{"compound": "Ni7As2Te", "space_group": "I4/mmm", "system": "Zn substituting for Ni (12-fold site), 7.14% Zn", "method": "HSE06", "density of states within about 0.4 eV of the Fermi level [states/eV per atom]": 0.451}
{"compound": "Au₉Sn", "space_group": "C2/m, monoclinic", "method": "PBEsol", "bulk modulus [GPa]": 154}
{"compound": "La3SnO3", "space_group": "C2/m", "system": "Bi substituting for Sn, 1 in 4", "method": "HSE03", "remark": "doubtful: the average over energy may be far from the value at the Fermi level itself, and can even change the other way", "density of states within about 0.4 eV of the Fermi level [states/eV per atom]": 0.174}
{"compound": "Zr₃CN₂", "space_group": "P6̄m2, hexagonal", "method": "r2SCAN", "formation energy [eV/atom]": -1.58}
{"compound": "KEuSiS₄", "space_group": "P2₁/m, monoclinic", "system": "neutral sulfur vacancy (VS) (site 1 of 3), 28-atom supercell, referenced to the pure elements", "method": "PET-OMat-S (machine-learned potential)", "formation energy [eV]": 0.51}
{"compound": "CdI2-type TiTe₂", "method": "rev-vdW-DF2", "density of states within about 0.4 eV of the Fermi level [states/eV per atom]": 0.540}
{"compound": "Ca₃PdZn₈", "space_group": "C2/m, monoclinic", "method": "PBEsol", "density of states within about 0.4 eV of the Fermi level [states/eV per atom]": 0.419}
{"compound": "low cristobalite (SiO₂)", "system": "(001)-oriented surface, thickness t = 8.8 Å", "method": "N12-SX", "theoretical smallest direct gap [eV]": 5.621, "measured": "bulk SiO2 (P42/mnm): optical gap = 8.75 eV (single crystal, 290 K, optical absorption threshold)"}
{"compound": "Cd5Hg3Te8", "space_group": "P-4", "system": "neutral Cd vacancy (site 2 of 4), 32-atom cell", "method": "HSE06", "theoretical widest gap near the Fermi level [eV]": 0.935, "theoretical gap between filled and empty levels [eV]": 0.000}
{"compound": "CaMg₅P₄ (112̄0) surface", "space_group": "P3̄m1, trigonal", "system": "thickness t = 4.2 Å", "method": "HSE12s", "theoretical band gap [eV]": 2.01}
{"compound": "Sc3ZrSn2N2", "space_group": "P3m1", "system": "Mo substituting for Zr, 1 in 4", "method": "HSE06", "substitution energy [eV]": 2.46}
{"compound": "chalcopyrite CdSnP2", "space_group": "I-42d", "system": "Se substituting for Cd, 12.5% Se", "method": "HISS", "theoretical widest gap near the Fermi level [eV]": 1.192, "theoretical gap between filled and empty levels [eV]": 1.192, "measured": "undoped CdSnP2 (chalcopyrite, I-42d): band gap = 1.17 eV (direct, lowest interband transition A)"}